Simulation summary

MnPt8 intermetallic (I4/mmm, No. 139)
functional: HISS
remark: doubtful
average volume per atom: 15 Å³ per atom

HfPt2S5Se (P3m1, No. 156)
functional: rVV10
average volume per atom: 21 Å³ per atom

beta-MoSi2
functional: r2SCAN+SOC
average volume per atom: 13 Å³ per atom
lab value: MoSi2 (I4/mmm): volume = 13.42 Å³/atom (diffraction)

GaAl2N2P (P2_1, No. 4)
functional: LDA
average volume per atom: 13 Å³ per atom

CsLiSnBr4Cl2 (C2, No. 5), (001) in-plane biaxial strain of -1%
functional: PBEsol
average volume per atom: 34 Å³ per atom

InGa3P2Sb2 (P-4m2)
functional: mBEEF
average volume per atom: 26 Å³ per atom

IrPtSn4 intermetallic (P4/mmm, No. 123), (001) in-plane biaxial strain of +0.8%
functional: LDA
average volume per atom: 22 Å³ per atom

CaLaPS (R3m, No. 160)
functional: PBEsol
average volume per atom: 25 Å³ per atom

HfGe2N4 (I-42d, No. 122)
functional: PBEsol
average volume per atom: 12 Å³ per atom

TiNb3B4 (titanium niobium boride) (Cm, No. 8)
functional: PBEsol
average volume per atom: 11 Å³ per atom

CdAlSiN3 (P21)
functional: PBEsol
average volume per atom: 11 Å³ per atom

Ni2AuCd (P4/mmm), +1% uniaxial strain along [100]
functional: PET-MAD-S 1.6 (machine-learned potential)
average volume per atom: 14 Å³ per atom

WRu2Zn intermetallic (Fm-3m, No. 225), at 10 gigapascals
functional: vdW-DF3-opt1
average volume per atom: 14 Å³ per atom

AlNbO4 (C2/c)
functional: PET-OMat-S (machine-learned potential)
average volume per atom: 10 Å³ per atom

RuIn2 intermetallic (Fddd, No. 70)
functional: r2SCAN
average volume per atom: 18 Å³ per atom

hcp Ru (P63/mmc)
functional: PBEsol
average volume per atom: 13 Å³ per atom
lab value: volume = 13.55 Å³/atom (diffraction)

OsIr3 intermetallic (Cmmm, No. 65)
functional: PBEsol
average volume per atom: 14 Å³ per atom

In2AlAs2Bi (Imm2, No. 44)
functional: PET-OMat-S (machine-learned potential)
average volume per atom: 31 Å³ per atom

NbGa (Cmcm), -0.5% biaxial strain in the (010) plane
functional: r2SCAN
average volume per atom: 16 Å³ per atom

V4Nb intermetallic (R-3m, No. 166), at 12 gigapascals
functional: r2SCAN
average volume per atom: 13 Å³ per atom

Fe2Pt3Mn intermetallic (C2/m, No. 12)
functional: HSE06
remark: not the ground state
average volume per atom: 15 Å³ per atom

ordered Cs0.5Rb0.5AuClF2 (Cm, No. 8)
functional: PET-MAD-S 1.6 (machine-learned potential)
average volume per atom: 25 Å³ per atom

FeGe3Se2Te2 (Cm, No. 8)
functional: PET-OMat-S (machine-learned potential)
remark: not the ground state
average volume per atom: 25 Å³ per atom

ordered Ge0.5Si0.5O2 (Cmmm, No. 65), (001) in-plane biaxial strain of -1%
functional: GAM
average volume per atom: 9 Å³ per atom

In3Ga3Se2STe3 (P1, No. 1)
functional: LDA
remark: doubtful: it relaxed to a cell whose proportions differ from the given one's by over 8%
average volume per atom: 27 Å³ per atom

ordered GeSe0.5Te0.5 (R3m, No. 160), (0001) in-plane biaxial strain of +3%
functional: LDA
average volume per atom: 26 Å³ per atom

orthorhombic LaLuO3, (001) in-plane biaxial strain of +1%
functional: r2SCAN
average volume per atom: 15 Å³ per atom

YMn2Si2 (yttrium manganese silicide) (I4/mmm, No. 139)
functional: PBEsol
average volume per atom: 15 Å³ per atom

Si3CSn2 (Imm2), +0.75% biaxial strain in the (100) plane
functional: PET-OMAD-S (machine-learned potential)
average volume per atom: 20 Å³ per atom

BeZnO2 (I-42d), +1.5% biaxial strain in the (100) plane
functional: PET-OMAD-S+D3(BJ) (machine-learned potential)
average volume per atom: 9 Å³ per atom

LuZrPd2Sb2 (lutetium zirconium palladium antimonide) (P-3m1, No. 164)
functional: LDA
average volume per atom: 19 Å³ per atom

Cs2NaCdF6 (cesium sodium cadmium fluoride) (Fm-3m, No. 225), at 4 gigapascals
functional: LDA
average volume per atom: 15 Å³ per atom